UWB4 [Cmmm, orthorhombic], (001)-plane biaxial strain: +3%, cell clamped out of plane by DFT-PBEsol => calculated band gap 0.00 eV
Y5ScFe2O2 [Amm2, orthorhombic] by hybrid DFT (HSE06) (remark: doubtful: the cell isn't fully relaxed) => calculated band gap 0.00 eV
CrRu3 [Pmm2, orthorhombic] by hybrid DFT (HSE06) => calculated band gap 0.00 eV
SrLaRu2Ge2 [P4mm], +4.5% shear strain between [100] and [001] by HISS => calculated band gap 0.00 eV
monoclinic Ba2BiTaO6 by PBE0 => calculated band gap 4.25 eV [observed: Ba2BiTaO6 (R-3): band gap 3.2 eV (film, 40 nm, optical absorption)]
C8H20AsLiO4 [C2/c, monoclinic], 12 GPa by r2SCAN+D3(BJ) => calculated band gap 0.25 eV
methyl cyanide (C2H3N) [Cmc2_1, orthorhombic], 3 GPa by mBEEF => calculated band gap 6.64 eV
Ta3NbRu4 [I4/mmm] by WC => calculated band gap 0.00 eV